Calculated properties

Calculations on LiIn2AsSe2 [I-4m2] with HSE06 yield a theoretical lowest direct bandgap of 1.46 eV.

With HSE06, we obtain for LiSi6N4 [P1] a theoretical lowest direct bandgap of 1.84 eV.

With HSE06, we obtain for Ca2Au2O7 [Imma] a theoretical lowest direct bandgap of 1.80 eV.

With HSE06, we obtain for AgHg2AlTe4 [I-42m] a theoretical lowest direct bandgap of 0.91 eV.

With r2SCANh, we obtain for Rb4TiO4 [P-1] a theoretical lowest direct bandgap of 4.29 eV, a mass per unit volume of 3.93 g cm⁻³ and a formation energy with respect to competing phases of -47 meV atom⁻¹.

With HSE06, we obtain for CsTaTeO6 [P4122] a theoretical lowest direct bandgap of 3.78 eV.

Calculations on SrCu2SiS4 [P3121] with HSE06 yield a theoretical lowest direct bandgap of 3.29 eV and a theoretical energy gap including spin-orbit interaction of 3.28 eV. When it is measured, the band gap is 3.04 eV (powder, 295 K, diffuse reflectance).

With HSE06, we obtain for Sr4Ce4O11(O2) [Pm] a theoretical lowest direct bandgap of 4.06 eV and a theoretical energy gap including spin-orbit interaction of 3.89 eV.

With HSE06, we obtain for Zn2Mo3O8 [P63mc] (spin-unpolarized) a theoretical lowest direct bandgap of 2.99 eV and a mass per unit volume of 6.38 g cm⁻³. As measured, Zn2Mo3O8 (P63mc) has a smallest direct gap of 1.9 eV (single crystal, photoelectrochemical photocurrent spectrum).

With HSE06, we obtain for CuSc5O8 [F-43m] a theoretical lowest direct bandgap of 2.99 eV, a mass per unit volume of 4.02 g cm⁻³ and a formation energy with respect to competing phases of 120 meV atom⁻¹.

Calculations on Cu2SiSeS2 [Cmc21] with HSE06+D3 yield a theoretical lowest direct bandgap of 2.58 eV, a theoretical energy gap including spin-orbit interaction of 2.30 eV, a mass per unit volume of 4.57 g cm⁻³ and a formation energy with respect to competing phases of 11 meV atom⁻¹.

Calculations on GaTa4Te8 [R3m] with HSE06 yield a theoretical lowest direct bandgap of 0.68 eV.